Simulation summary

Task: estimate the r2SCAN+D3(BJ) result for monoclinic C18H10Cl2O2Se2 in P2_1/c.
Answer: electron band mass 2.06 m_e

Task: estimate the PET-OMat-S (machine-learned potential) result for tetragonal HgS2Sn4Te3 in I4/mmm (remark: without LO-TO splitting).
Answer: highest optical phonon frequency at Γ 217 cm^-1

Task: estimate the BEEF-vdW result for CaAuGa6 in P4/mmm (at 5 GPa).
Answer: volume 19 Å^3/atom

Q: What does r²SCAN give for rock-salt ZrN in Fm-3m (remark: doubtful)?
A: The elastic constant C11 is 559.2 GPa, the isotropic Poisson ratio (VRH) is 0.251 and the polycrystalline longitudinal sound velocity is 8.085 km/s.
Measurements on it find a C11 of 471 GPa (295 K, neutron scattering) and a Poisson's ratio of 0.25.

Q: What does SevenNet-l3i5 (machine-learned potential) give for Cu2Zn2F7 in C2/m?
A: The lowest zone-center optical phonon frequency (negative if imaginary) is 18.97 cm^-1.

Q: What does DD-r2SCANH give for Li2TlAsS4 in I-42m (+1.5% biaxial strain in the (100) plane)?
A: The strong-absorption onset (α = 10 μm⁻¹) is 4.237 eV, the R at 589 nm is 16.38 %, the refractive index at 589 nm is 2.360, the 589 nm extinction coefficient is 0.000, the refractive index at 193 nm is 2.482 and the 193 nm extinction coefficient is 1.428.

Task: estimate the AK13 result for Cd2Mn2SSe3 in P1 (+2.4% uniaxial strain along [001], other dimensions held).
Answer: electron band mass 0.36 m_e

Task: estimate the PET-OMat-S (machine-learned potential) result for Sc4TiSe3 in Cmmm (remark: not the ground state).
Answer: B_0 72 GPa

Q: What does PET-MAD-S 1.6 (machine-learned potential) give for PbMgS2 in I-42d?
A: The elastic constant C11 is 63.53 GPa, the elastic constant C12 is 44.57 GPa, the elastic constant C13 is 42.10 GPa, the elastic constant C33 is 37.27 GPa and the elastic constant C44 is -0.05 GPa.

Task: estimate the revTPSS result for tetragonal Mo2O8PbSr in I-4.
Answer: hole conductivity effective mass (directional harmonic mean) 2.113 m_e

Task: estimate the r²SCAN result for Ca2SnS2Se2 in I4/mmm.
Answer: formation energy from the elements -1.2 eV per atom

Task: estimate the rMS-RPBEl result for Pd2Ge3 in P63/mmc.
Answer: electronic density of states near the Fermi level (within about 0.2 eV) 0.332 states/eV per atom